wurtzite BAs [P6₃mc]; PET-OMAD-S (machine-learned potential); bulk modulus K 140 GPa; vs measured: BAs (zinc blende, F-43m): bulk modulus = 148 GPa